- pyrite-type PtBi2 in Pa-3: PBE average volume per atom 26.6 Å3/atom [lab value: volume = 25.08 Å³/atom (diffraction)]
- (11-20) Bi3Se2S surface in P-3m1, 9.0 Å film: PBE (remark: doubtful: it includes the strain energy of another functional's geometry) E_surf 0.33 J/m²
- GaAlNAs in R3m, (11-20) surface, 3.6 Å film: PBE E_surf 0.16 J/m²
- MgCdZn3Se5 in R3m, N at the Se position (site 4 of 5), 6.67% N: PBE cell parameter a 4.084 Å, c-axis lattice parameter 50.65 Å, average bond length at the dopant site (4 nearest neighbors) 2.003 Å, lattice volume change on a per-atom basis -4.293 %
- RbAuO2 in Cmcm, (100) surface, 9.4 Å film: PBEsol E_surf 0.19 J/m²
- Sn2Ge6S3Se5 in Pm, two-dimensional crystal, 1 layer: rev-vdW-DF2 (remark: doubtful) cleavage energy 0.45 J/m²
- MgSn4GeO6 in Pmm2: r2SCAN+rVV10 computed electronic band gap 0.29 eV
- (11-20) Cd2Hg2SeTe3 surface in P3m1, 11.3 Å film: PBEsol E_surf 0.17 J/m²
- WMo3S4Te4 in Pm, neutral Mo-site vacancy (site 2 of 3), 24-atom cell: LDA (remark: doubtful) net spin magnetic moment per cell 0.304 Bohr magnetons, largest single-site spin moment (m_max) 0.138 Bohr magnetons
- trigonal Mg3Sb2, neutral Sb-site vacancy, 45-atom cell: PBEsol computed largest gap near EF 0.222 eV, computed ε(lowest unoccupied) − ε(highest occupied) 0.000 eV [lab value: undoped Mg3Sb2 (P-3m1): band gap = 0.82 eV (0 K)]
- CdMgS2 in P3m1: AM05 computed largest gap near EF 2.015 eV, computed ε(lowest unoccupied) − ε(highest occupied) 2.015 eV
- Ti3Co2Si3 in Cmcm: SevenNet-l3i5 (machine-learned potential) K0 169 GPa
- TiCuAl2 in P4/mmm, (110) surface, 8.1 Å film: PBE (remark: doubtful: it includes the strain energy of another functional's geometry) E_surf 1.36 J/m²
- GaAlNP in P3m1, neutral N-site vacancy (next to 1 Al and 3 Ga), 36-atom cell: PBE average nearest-neighbor outward relaxation at the defect site 0.056 Å, maximum change in position of a host atom 0.122 Å
- (10-10) wurtzite CdO surface, 12.4 Å film: PBE (remark: doubtful: it includes the strain energy of another functional's geometry) E_surf 0.92 J/m² [lab value: CdO (Fm-3m): mean surface energy = 0.5 J/m² (rough surface enthalpy from heat of dissolution of powder, heat of solution calorimetry)]
- (0 0 1) wolframite-type ScTaO4 surface in P2/c, 5.2 Å film: PBEsol electron affinity χ 3.91 eV
- (1 0 0) γ-TiCu surface, 4.7 Å film: EAM (force field) E_surf 1.70 J/m²
- GaScAl2O6 in Imm2, N at the O position (next to 2 Al and 1 Sc), 1 in 24: PBEsol net spin magnetic moment per cell 1.001 Bohr magnetons, largest single-site spin moment (m_max) 0.508 Bohr magnetons
- TaMoN2 in P3, Sn at the Mo position (site 2 of 3), 1 in 9: r2SCAN density of states within about 0.4 eV of the Fermi energy 0.448 states/eV per atom
- Zr3PtS4Te4 in Pm, As at the S position (site 1 of 4), 1 in 8: r2SCAN+D3(BJ) cell parameter a 6.527 Å, b lattice parameter 3.792 Å, c-axis lattice parameter 12.55 Å, average bond length at the dopant site (3 nearest neighbors) 2.635 Å, lattice volume change on a per-atom basis -0.389 %
- (1 0 0) Ti2BC surface in P2_1/m, 8.7 Å film: rev-vdW-DF2 density of states within about 0.2 eV of the Fermi energy 0.356 states/eV per atom
- PdSe2 in Pa-3, neutral Pd-site vacancy, 24-atom cell: r2SCAN average nearest-neighbor outward relaxation at the defect site 0.047 Å, maximum change in position of a host atom 0.066 Å
- TiCrFe2S4 in P2/m: LDA density of states within about 0.4 eV of the Fermi energy 0.939 states/eV per atom, largest single-site spin moment (m_max) 2.688 Bohr magnetons
- ZnPO3 in R3: HSE06@PBE computed electronic band gap 3.03 eV